triclinic C10H14O4Pt (space group P-1), biaxially strained by +1% in the (001) plane, cell otherwise fixed by rVV10 (remark: doubtful) → harmonic average of the effective mass of holes over crystal directions 2.537 m_e
triclinic CuInSnTeSe3 (space group P1), [010] axis strained uniaxially by +1.2% by DFT-LDA → calculated band gap Eg 0.3 eV
monoclinic MnPt2Ni4 (space group C2/m) by GGA-PBEsol → volume per atom 12 A^3/atom
orthorhombic Li2Si3O7 (space group Pbcm), [100] axis strained uniaxially by +0.8% by r²SCAN+rVV10 → volume per atom 12 A^3/atom [experimental value: unstrained Li2Si3O7 (Pbcm): volume = 11.95 Å³/atom (298 K, diffraction)]
Heusler NbCo2Sn by SCAN → volume per atom 15 A^3/atom [experimental value: volume = 14.56 Å³/atom (diffraction)]
K2HfCu2S4 (space group C2/m) by r2SCAN meta-GGA → enthalpy of formation -1.3 eV atom⁻¹
monoclinic AuBiTe (space group C2/c) by PET-OMAD-S (machine-learned potential) (remark: doubtful: it relaxed to a cell whose proportions differ from the given one's by over 8%) → frequency of the lowest Γ-point optical mode (negative values denote imaginary frequencies) 21.06 1/cm
monoclinic Cu3AuPd6 (space group C2) by r2SCAN meta-GGA → average Pd-site bond length (12 nearest neighbors) 2.728 angstrom
Au2CdGeS4 (space group Pmn21) by GGA-PBEsol → me* 0.43 m_e
tetragonal K2Mg2SbBi (space group I-4m2) by GGA-PBEsol (remark: doubtful: two programs disagree under PBEsol) → harmonic average of the effective mass of holes over crystal directions 0.480 m_e
cubic MgAlBr6 (space group Fm-3m) by r2SCAN meta-GGA → DOS within ~0.2 eV of EF 0.734 states/eV per atom
hexagonal Cu5Si (space group P-62m) by HSE12s → DOS within ~0.2 eV of EF 0.240 states/eV per atom